cubic manganese aluminum (MnAl) [Pm-3m] by DFT (LDA) -> largest single-site spin moment (m_max) 1.672 Bohr magnetons [measured: MnAl (τ, P4/mmm): ordered moment 1.94 μB (for Mn)]
hexagonal CCa2Hg2Te [P-6] by DFT-PBE -> electronic DOS in a window of about ±0.4 eV centered on the Fermi energy 0.323 states/eV per atom
monoclinic GeO8Si3 [C2/m], (100) biaxial strain, ε = -1.5% by DFT-PBE -> unit cell dimension a 8.699 Å, cell length b 5.417 Å, cell length c 4.235 Å, mass per unit volume 4.741 g cm⁻³, mean NN distance 1.773 Å, smallest first-neighbour distance of silicon 1.758 Å
fluorite-type nickel disilicide by GFN1-xTB (tight binding) (remark: without LO-TO splitting) -> highest optical phonon frequency at Γ 185 1/cm
orthorhombic Al2B2N3P [Pmm2] by PBE+D3 -> formation energy from the elements -0.53 eV atom⁻¹
monoclinic InPS2Te2 [C2], biaxially strained by -3% in the (001) plane, cell otherwise fixed by PBE+D3(BJ) -> theoretical band gap 0.16 eV
VTa2NbS8 [Pmmm], -2% biaxial strain in the (001) plane by RPBE -> magnetic moment 0.10 μB per atom
orthorhombic lithium niobate (LiNbO3) [Pnma] by SevenNet-l3i5 (machine-learned potential) -> relative energy E_rel (reference: R3c structure) 79.26 meV per atom
gallium(II) sulfide (GaS), 2D sheet, strained -1.5% along both in-plane axes by DFT-PBEsol -> E(ε) − E(0) 4.341 meV per atom, mean in-plane stress (σxx + σyy)/2 (negative in compression) -1.714 N/m
rhombohedral Li2NbO6Ta [R-3] by PET-OMAD-S (machine-learned potential) -> modulus of rigidity (Hill average) 89.68 GPa, Hill-averaged Young's modulus 221.7 GPa, C11 250.5 GPa, C12 49.12 GPa, C13 102.2 GPa, C33 261.5 GPa
orthorhombic CGeSi8 [Imm2], +1.12% [010]/[100] shear strain by DFT-PBE -> mean NN distance 2.265 Å, smallest first-neighbour distance of carbon 2.102 Å, maximum first-shell bond length around carbon 2.106 Å
CsSnCl2Br [P4/mmm] by DFT-r2SCAN -> volume per atom 36.3 Å³ per atom
tetragonal CaMnSn [P4/nmm] by DFT-PBEsol (remark: not the ground state) -> unit cell dimension a 4.450 Å, cell length c 7.207 Å, mass per unit volume 4.974 g cm⁻³, mean NN distance 2.881 Å [measured: a = 4.484, c = 7.499 Å (diffraction)]
orthorhombic Ge3Si2Sn [Imm2], +0.5% [001] uniaxial strain by r2SCAN+SOC -> theoretical Eg^dir 0.816 eV
KLiTe [P4/nmm], +2% biaxial strain in the (001) plane by DFT-PBE -> E(ε) − E(0) 2.165 meV per atom, mean in-plane stress (negative in compression) 0.660 GPa
CuAu-type As2GaIn, uniaxial [110] strain of +3%, laterally clamped by PBE+D3(BJ) -> lowest zone-centre optic mode frequency (negative when imaginary) 60.37 1/cm